First-principles data

BeCdSe2 in Pmc21 by HSE06 => formation energy -0.8 eV/atom
orthorhombic MgCd3S2Te2 in Fmm2, No. 42 by r2SCAN (remark: without LO-TO splitting) => highest zone-center phonon frequency 317 cm-1
trigonal PtSn2S5Se in P3m1, No. 156 by rVV10 => shear modulus (Hill average) 22.50 GPa, Young's modulus (Hill average) 57.08 GPa, elastic constant C11 128.9 GPa, elastic constant C12 40.04 GPa, elastic constant C13 22.75 GPa
tetragonal Zr5Nb3 in P4/mmm, No. 123 by PET-OMAD-S (machine-learned potential) => bulk modulus 90 GPa
triclinic Ga4Se2Te3S in P1, No. 1 by PBEsol => calculated band gap 0.8 eV
monoclinic SrIn2I4 in C2/m, No. 12 by r2SCAN => lowest optical phonon at the zone centre (negative if imaginary) 24.93 cm⁻¹, mean electronic relative permittivity 4.604, long-wavelength refractive index (mean over directions) 2.146
WRuCoCu in Pmmm by r2SCAN => density 13.34 g/cm³, mean distance to the nearest neighbour 2.578 Å, lattice constant a 3.442 Å, lattice constant b 3.838 Å, lattice constant c 3.839 Å, mean distance from the Cu site to its 12 nearest neighbours 2.623 Å
sudovikovite (PtSe2) by rVV10 => lowest optical phonon at the zone centre (negative if imaginary) 151.2 cm⁻¹
tetragonal Nb3Mo5 in P4mm, No. 99 by LAK (remark: doubtful) => density of states within about 0.2 eV of the Fermi level 0.492 states/eV per atom
cubic CaYZn4 in F-43m, No. 216 by r2SCAN => electron-phonon coupling constant λ 0.390, electrons' mean free path at 300 K 7.001 nm
rhombohedral Zn7S2Se2Te3 in R3m, No. 160 by HSE06 => volume 25 Å³/atom
monoclinic Ge3S5Se in Cm, No. 8, +3% biaxial strain parallel to (001) by SCAN+rVV10 => calculated band gap 0.5 eV
orthorhombic Nb3VSn2 in Amm2, No. 38 by r2SCAN => density 8.550 g/cm³, mean distance to the nearest neighbour 2.840 Å, lattice constant a 4.933 Å, lattice constant b 4.939 Å, lattice constant c 9.040 Å, mean distance from the V site to its 14 nearest neighbours 3.074 Å
TaW2ReP4 in C2 by r2SCAN => mean distance from the Re site to its 6 nearest neighbours 2.455 Å
AgGaSn2 in P4/mmm by HSE06 => density of states within about 0.2 eV of the Fermi level 0.296 states/eV per atom
NaScCuAgCl6 in R3 by BEEF-vdW => volume 25 Å³/atom
monoclinic CaZrSn2O7 in C2, No. 5 by LDA (remark: doubtful: it includes the strain energy of another functional's geometry) => formation energy -2.6 eV/atom
tetragonal Bi2O2Se in I4/mmm, No. 139 by PET-OMat-S (machine-learned potential) => volume 19 Å³/atom; vs lab value: volume 18.49 Å³/atom (diffraction)
orthorhombic ZnPb2Sn2Te5 in Imm2, No. 44 by PBEsol => volume 30 Å³/atom
LiAgZn2 in Fm-3m by r2SCAN => phonon-limited resistivity at 300 K 7 μΩ cm
cubic RhAsSe in P2_13, No. 198, +0.75% biaxial strain parallel to (111) by PBEsol => energy relative to the unstrained cell 1.594 meV/atom, mean in-plane stress, positive in tension 1.946 GPa
rhombohedral Mg7Se2Te5 in R3m, No. 160, under +3.6% shear between [11-20] and [0001] by CAM-B3LYP (remark: doubtful: the k-mesh, or the interpolation on it, may be too coarse) => calculated band gap 7.7 eV
Nb3VP4 in P3m1 by PET-OMat-S (machine-learned potential) (remark: doubtful: it relaxed to a cell whose proportions differ from the given one's by over 8%) => lowest optical phonon at the zone centre (negative if imaginary) 109.2 cm⁻¹
Li2AgZn in P4/mmm, at 6 GPa by vdW-DF2 (remark: doubtful: it relaxed to a cell whose proportions differ from the given one's by over 8%) => lowest optical phonon at the zone centre (negative if imaginary) 102.2 cm⁻¹
Fr2K3I2Br3 in C2/m by r2SCAN (remark: doubtful) => hole mass (harmonic mean over directions) 1.639 m_e
D022 NbAl3 by WC (remark: without LO-TO splitting) => highest zone-center phonon frequency 364 cm-1
rhombohedral KLu2FeO6 in R-3, No. 148 by r2SCAN => lattice constant a 5.828 Å, lattice constant c 13.94 Å, density 6.573 g/cm³, mean distance to the nearest neighbour 2.000 Å
Mg2SnSiP4 in I-4 by r2SCAN (remark: doubtful) => mean electron effective mass 0.48 m_e
cubic RhSn2 in Fm-3m, No. 225, +2% biaxial strain parallel to (001) by rev-vdW-DF2 => lowest optical phonon at the zone centre (negative if imaginary) 119.9 cm⁻¹
ZnCdHg2S4 in I-4 by CAM-B3LYP => bulk modulus 66 GPa
orthorhombic Rb2K2Sr3CaBi4 in Fmm2, No. 42 by vdW-DF-cx => calculated smallest direct gap 0.781 eV
rhombohedral MgHgS2 in R-3m, No. 166, pressure: 6 GPa by DD-RSH-CAM => calculated band gap 2.4 eV